DFT results

rhenium triboride (#166), (0001) biaxial strain, ε = +3%
functional: r2SCAN
lattice parameter a: 5.331 angstrom
unit-cell edge length c: 9.173 angstrom
ρ: 9.648 g cm⁻³
mean nearest-neighbour (NN) spacing: 1.869 angstrom
min. B–1NN distance: 1.747 angstrom
longest B–X distance (X = first-shell neighbor): 1.836 angstrom

PbSn₃Cu₂ (#224)
functional: r2SCAN
lattice parameter a: 6.498 angstrom
ρ: 8.356 g cm⁻³
mean nearest-neighbour (NN) spacing: 2.814 angstrom

CF₅NS₂ (#2), pressurized to 3 GPa
functional: HSE06+D3
lattice parameter a: 4.607 angstrom
b-axis lattice constant: 6.898 angstrom
unit-cell edge length c: 7.358 angstrom
ρ: 2.645 g cm⁻³
mean nearest-neighbour (NN) spacing: 1.489 angstrom
min. F–1NN distance: 1.567 angstrom
experiment: CF5NS2 (P-1): a = 4.851, b = 7.407, c = 7.946 Å (single crystal, low-temperature single-crystal X-ray diffraction, on the paper's own axes)

Nb₂Ti (#63), (100) biaxial strain, ε = -2%
functional: r2SCAN
lattice parameter a: 3.423 angstrom
b-axis lattice constant: 12.83 angstrom
unit-cell edge length c: 4.744 angstrom
ρ: 7.448 g cm⁻³
mean nearest-neighbour (NN) spacing: 2.710 angstrom
min. Ti–1NN distance: 2.734 angstrom

cobalt(III) selenide (#11), -0.5% [001] uniaxial strain
functional: r2SCAN
lattice parameter a: 6.137 angstrom
b-axis lattice constant: 3.499 angstrom
unit-cell edge length c: 8.239 angstrom
ρ: 6.834 g cm⁻³
mean nearest-neighbour (NN) spacing: 2.347 angstrom
min. Co–1NN distance: 2.325 angstrom

PtFeMnTi (#47), -1.2% [001] uniaxial strain
functional: PBEsol
lattice parameter a: 3.458 angstrom
b-axis lattice constant: 3.894 angstrom
unit-cell edge length c: 3.927 angstrom
ρ: 11.11 g cm⁻³
mean nearest-neighbour (NN) spacing: 2.604 angstrom
min. Fe–1NN distance: 2.604 angstrom

CaNi2Sb2 (I4/mmm)
functional: r2SCAN
lattice parameter a: 4.343 angstrom
unit-cell edge length c: 10.71 angstrom
ρ: 6.593 g cm⁻³
mean nearest-neighbour (NN) spacing: 2.671 angstrom
d_min(Ni–any atom): 2.489 angstrom

AlCd₂AgSe₄ (#8), +3% [100] uniaxial strain
functional: HSE06
lattice parameter a: 15.93 angstrom
b-axis lattice constant: 4.153 angstrom
unit-cell edge length c: 7.443 angstrom
ρ: 5.148 g cm⁻³
mean nearest-neighbour (NN) spacing: 2.507 angstrom
min. Cd–1NN distance: 2.580 angstrom

Pd₃SeS₅ (#146), (0001) biaxial strain, ε = -2%
functional: r²SCAN+D3(BJ)
lattice parameter a: 6.085 angstrom
unit-cell edge length c: 15.07 angstrom
ρ: 5.759 g cm⁻³
mean nearest-neighbour (NN) spacing: 2.390 angstrom
min. Se–1NN distance: 2.480 angstrom
longest Se–X distance (X = first-shell neighbor): 2.480 angstrom

Hf2Nb3MoN6 (Amm2)
functional: r2SCAN
lattice parameter a: 5.576 angstrom
b-axis lattice constant: 3.003 angstrom
unit-cell edge length c: 15.55 angstrom
ρ: 10.40 g cm⁻³
mean nearest-neighbour (NN) spacing: 2.193 angstrom
min. Hf–1NN distance: 2.224 angstrom

HoNi4Zn4Al4 (I4/mmm)
functional: PBE
lattice parameter a: 8.617 angstrom
unit-cell edge length c: 4.970 angstrom

InPd₃Mg₄ (#123), +1.2% [001] uniaxial strain
functional: r2SCAN
lattice parameter a: 4.458 angstrom
unit-cell edge length c: 6.880 angstrom
ρ: 6.453 g cm⁻³
mean nearest-neighbour (NN) spacing: 2.772 angstrom
min. Mg–1NN distance: 2.726 angstrom
longest Mg–X distance (X = first-shell neighbor): 3.152 angstrom

ZnTi₂N (#166)
functional: r2SCAN
lattice parameter a: 2.998 angstrom
unit-cell edge length c: 19.98 angstrom
ρ: 5.608 g cm⁻³
mean nearest-neighbour (NN) spacing: 2.254 angstrom
min. Ti–1NN distance: 2.075 angstrom
longest Ti–X distance (X = first-shell neighbor): 2.075 angstrom

Ir5Au (Cmmm), -1% biaxial strain in the (100) plane
functional: r2SCAN
lattice parameter a: 3.923 angstrom
b-axis lattice constant: 11.66 angstrom
unit-cell edge length c: 3.841 angstrom
ρ: 21.88 g cm⁻³
mean nearest-neighbour (NN) spacing: 2.678 angstrom
min. Au–1NN distance: 2.745 angstrom

Ca2LaPt2PdGa3 (Amm2), at 3 GPa
functional: r2SCAN
remark: doubtful: the k-mesh, or the interpolation on it, may be too coarse
lattice parameter a: 4.090 angstrom
b-axis lattice constant: 12.33 angstrom
unit-cell edge length c: 7.075 angstrom

ordered Sn₀.₆Ge₀.₄ (#44)
functional: r2SCAN
lattice parameter a: 4.392 angstrom
b-axis lattice constant: 22.05 angstrom
unit-cell edge length c: 6.188 angstrom
ρ: 5.557 g cm⁻³
mean nearest-neighbour (NN) spacing: 2.626 angstrom
min. Sn–1NN distance: 2.654 angstrom

C₁₄H₁₄Cl₂N₂O₄Pt (#15)
functional: HSE06+D3
lattice parameter a: 13.32 angstrom
b-axis lattice constant: 8.215 angstrom
unit-cell edge length c: 14.86 angstrom
ρ: 2.223 g cm⁻³
mean nearest-neighbour (NN) spacing: 1.232 angstrom
lattice parameter β (conventional cell): 96.79 deg
experiment: a = 13.056, b = 8.203, c = 15.312 Å (single crystal, 150 K, single-crystal X-ray diffraction, on the paper's own axes)

BaAg2As2 (I4/mmm), at 4 GPa
functional: r2SCAN
lattice parameter a: 4.484 angstrom
unit-cell edge length c: 11.07 angstrom
ρ: 7.504 g cm⁻³
mean nearest-neighbour (NN) spacing: 2.782 angstrom
min. Ag–1NN distance: 2.692 angstrom
longest Ag–X distance (X = first-shell neighbor): 2.692 angstrom
experiment: BaAg2As2 (I4/mmm) at ambient pressure: a = 4.603, c = 10.867 Å (295 K, diffraction)

PtGe₃Ni₂Si₃ (#38)
functional: r2SCAN
lattice parameter a: 3.843 angstrom
b-axis lattice constant: 10.64 angstrom
unit-cell edge length c: 6.588 angstrom
ρ: 7.574 g cm⁻³
mean nearest-neighbour (NN) spacing: 2.421 angstrom
min. Ni–1NN distance: 2.398 angstrom

Ni₂Co₄Ir (#160), (0001) biaxial strain, ε = -3%
functional: r2SCAN
lattice parameter a: 2.475 angstrom
unit-cell edge length c: 43.48 angstrom
ρ: 11.78 g cm⁻³
mean nearest-neighbour (NN) spacing: 2.461 angstrom
min. Co–1NN distance: 2.449 angstrom
longest Co–X distance (X = first-shell neighbor): 2.639 angstrom

Ga₂Sc₄O (#139)
functional: r2SCAN
lattice parameter a: 4.215 angstrom
unit-cell edge length c: 14.64 angstrom
ρ: 4.281 g cm⁻³
mean nearest-neighbour (NN) spacing: 2.419 angstrom

AuAgCs₂Te₂ (#187)
functional: PBEsol
lattice parameter a: 4.729 angstrom
unit-cell edge length c: 11.08 angstrom
ρ: 6.392 g cm⁻³
mean nearest-neighbour (NN) spacing: 3.116 angstrom

AlGa₃PSb₃ (#25)
functional: r2SCAN
lattice parameter a: 4.220 angstrom
b-axis lattice constant: 4.228 angstrom
unit-cell edge length c: 11.93 angstrom
ρ: 4.936 g cm⁻³
mean nearest-neighbour (NN) spacing: 2.563 angstrom

CuAgIrBr6 (R3)
functional: r²SCAN+D3(BJ)
lattice parameter a: 6.617 angstrom
unit-cell edge length c: 17.87 angstrom
ρ: 6.199 g cm⁻³
mean nearest-neighbour (NN) spacing: 2.538 angstrom
min. Cu–1NN distance: 2.613 angstrom
longest Cu–X distance (X = first-shell neighbor): 2.628 angstrom

Sn₅MgO₆ (#99), pressurized to 3 GPa
functional: rev-vdW-DF2
lattice parameter a: 3.838 angstrom
unit-cell edge length c: 13.28 angstrom
ρ: 6.059 g cm⁻³
mean nearest-neighbour (NN) spacing: 2.165 angstrom
min. Sn–1NN distance: 2.217 angstrom
longest Sn–X distance (X = first-shell neighbor): 2.253 angstrom

MoVSnS₆ (#156), pressurized to 2 GPa
functional: rev-vdW-DF2
lattice parameter a: 3.380 angstrom
unit-cell edge length c: 16.70 angstrom
ρ: 4.604 g cm⁻³
mean nearest-neighbour (NN) spacing: 2.447 angstrom
min. Mo–1NN distance: 2.447 angstrom
longest Mo–X distance (X = first-shell neighbor): 2.447 angstrom

orthorhombic BeSiN2 (Pna21)
functional: r2SCAN
lattice parameter a: 4.973 angstrom
b-axis lattice constant: 5.746 angstrom
unit-cell edge length c: 4.676 angstrom
ρ: 3.236 g cm⁻³
mean nearest-neighbour (NN) spacing: 1.743 angstrom
experiment: a = 4.977, b = 5.747, c = 4.674 Å (diffraction, on the paper's own axes), density = 3.24 g/cm³ (298 K, X-ray)

NbTaSi₃C₅ (#156), +1% [11̄00] uniaxial strain
functional: r2SCAN
lattice parameter a: 3.209 angstrom
unit-cell edge length c: 13.54 angstrom
ρ: 5.789 g cm⁻³
mean nearest-neighbour (NN) spacing: 1.940 angstrom
min. C–1NN distance: 1.894 angstrom
longest C–X distance (X = first-shell neighbor): 2.148 angstrom

CaBa₂NAs (#123)
functional: r2SCAN
remark: doubtful
lattice parameter a: 5.444 angstrom
average distance from the Ba site to its 2 nearest neighbors: 2.722 angstrom

beta-lithium orthotantalate, -1% [100] uniaxial strain
functional: HSE06
lattice parameter a: 8.409 angstrom
b-axis lattice constant: 8.533 angstrom
unit-cell edge length c: 9.282 angstrom
ρ: 5.939 g cm⁻³
mean nearest-neighbour (NN) spacing: 1.974 angstrom
min. Li–1NN distance: 2.030 angstrom
experiment: Li3TaO4 (C2/c): a = 8.508, b = 8.516, c = 9.338 Å (diffraction, on the paper's own axes)

CoSeS (#31), spin polarization neglected
functional: PBEsol
lattice parameter a: 3.494 angstrom
b-axis lattice constant: 4.655 angstrom
unit-cell edge length c: 5.554 angstrom
ρ: 6.250 g cm⁻³
mean nearest-neighbour (NN) spacing: 2.272 angstrom

PdZn₆Co (#123), pressurized to 5 GPa
functional: r2SCAN
lattice parameter a: 3.721 angstrom
unit-cell edge length c: 7.372 angstrom
ρ: 9.070 g cm⁻³
mean nearest-neighbour (NN) spacing: 2.576 angstrom
min. Zn–1NN distance: 2.557 angstrom
longest Zn–X distance (X = first-shell neighbor): 2.682 angstrom